Computed values

- E-phase TiNiSi, uniaxial strain ∥ [100]: -2%: DFT (r2SCAN) volume 12.8 Å³ per atom [expt.: unstrained TiNiSi (Pnma): volume = 13.19 Å³/atom (diffraction)]